First-principles data

According to LDA, GaIn$_{5}$P$_{4}$Sb$_{2}$ in #21 (+0.5% axial strain in the [010] direction) has a volume of 26.9 Å³/atom.
According to r2SCAN+D3(BJ), WNbS$_{4}$ in #10 has a volume of 18.8 Å³/atom.
According to LDA+U, NbLuYAsO$_{8}$ in #119 has a volume of 13.2 Å³/atom.
At the HSE06 level, Ga$_{2}$PtRhTi$_{2}$ in #187 ((0001) biaxial strain, ε = +1.6%) shows a volume of 15.0 Å³/atom.
At the LDA level, Hf$_{3}$C$_{2}$O in #164 shows a volume of 11.8 Å³/atom.
According to HSE06, RbCrS2 in R3m (-1% biaxial strain in the (10-10) plane) has a volume of 21.3 Å³/atom.
According to r2SCAN+SOC, Ti2MoC2Si in P3m1 has a volume of 11.9 Å³/atom.
At the PBEsol level, SC16 GaAs in Pa-3 (+3% uniaxial strain along [001]) shows a volume of 21.1 Å³/atom. In experiments on unstrained GaAs (F-43m), the volume is 22.59 Å³/atom (diffraction).
According to PET-OMat-S (machine-learned potential), Ag$_{3}$CoC$_{6}$As$_{6}$ in #162 has a volume of 24.0 Å³/atom.
At the AM05 level, HgS in #160 shows a volume of 25.7 Å³/atom. As measured, HgS (F-43m) has a volume of 25.05 Å³/atom (diffraction).
According to PBEsol, Nb$_{4}$CN$_{3}$ in #35 has a volume of 10.8 Å³/atom.
At the LDA level, InAlZr$_{2}$ in #47 shows a volume of 19.6 Å³/atom.
At the SG4 level, Cu3N in P6322 shows a volume of 10.7 Å³/atom. In experiments on Cu3N (Pm-3m), the volume is 13.87 Å³/atom (diffraction).
According to PBEsol, In4BSb5 in Imm2 has a volume of 30.6 Å³/atom.
At the mBEEF level, Rb$_{2}$SF$_{4}$Cl$_{2}$ in #87 shows a volume of 24.4 Å³/atom.
At the PBEsol level, inverse spinel TiMg$_{2}$O$_{4}$ in #74 shows a volume of 10.7 Å³/atom.
At the HSE06 level, Ir2CuNi in I-4m2 shows a volume of 12.6 Å³/atom.
According to LDA, BiAuSrBa in #216 has a volume of 31.3 Å³/atom.
At the PET-MAD-S 1.6 (machine-learned potential) level, Pd$_{2}$Ti in #139 (-3% axial strain in the [001] direction) shows a volume of 15.1 Å³/atom.
According to r2SCAN, CuCoPrB$_{2}$ in #22 has a volume of 13.0 Å³/atom.
According to WC, SnGeSeTe in #99 (under 1.5 GPa pressure) has a volume of 26.8 Å³/atom.
At the r2SCAN+SOC level, AlNb$_{2}$SiGe in #44 shows a volume of 15.9 Å³/atom.
At the SevenNet-0 (machine-learned potential) level, NbInO$_{4}$ in #216 shows a volume of 30.6 Å³/atom. In the lab, NbInO4 (P2/c) shows a volume of 11.96 Å³/atom (diffraction).
At the MACE-MPA-0 (machine-learned potential) level, Zn$_{2}$Li$_{2}$RbCsO$_{4}$ in #21 shows a volume of 15.4 Å³/atom.